Computed values

MEAM (force field) gives B2 PtTi (Pm-3m, cubic) (P = 6 GPa) a volume of 15.6 Å³ per atom. Experimentally, PtTi (Pm-3m) at ambient pressure has a volume of 16.26 Å³/atom (diffraction). PBE gives Mn5FeSn2 (Amm2) (+1.2% biaxial strain in the (010) plane) a density of electronic states g(E) within roughly 0.2 eV on either side of the Fermi level of 0.869 states/eV per atom, a spin polarization near the Fermi level of 7.41 %, a maximum local spin moment of 1.825 Bohr magnetons, a strain energy of 3.425 meV per atom and an average in-plane normal stress (+ tensile, − compressive) of 3.263 GPa. PBE gives Y2GaInN4 (Cm) a volumetric mass density of 6.435 g/cm³, an average nearest-neighbour interatomic distance of 2.218 Å, an a of 11.04 Å, a lattice parameter b of 3.299 Å, a lattice parameter c of 5.957 Å and a β angle of the conventional unit cell of 95.56 deg. r2SCAN predicts that Pb2CO3Br2 (P4/mbm) (at 5 GPa) has a volume of 18.3 Å³ per atom. Experiment gives Pb2CO3Br2 (P4/mbm) at ambient pressure a volume of 19.67 Å³/atom (diffraction). PBE predicts that BiAu2SbSe4 (Cc, monoclinic) has a directionally averaged hole effective mass (harmonic mean) of 1.475 mₑ. PBE gives GaMn3 (P21/m, monoclinic) ((010)-plane biaxial strain: +1%) a longest center-to-vertex distance in the Ga coordination polyhedron of 2.688 Å and a lattice strain Δd/d0 of the (010) planes of -0.427 %. PBE gives VTiO4 (Pmn21, orthorhombic) a net magnetic moment μ of 0.17 μ_B/atom. HSEsol gives TiSi2O6 (C2, monoclinic) (uniaxial strain ∥ [010]: +1.6%) a theoretical smallest valence-to-conduction band gap at the same k-point of 6.111 eV.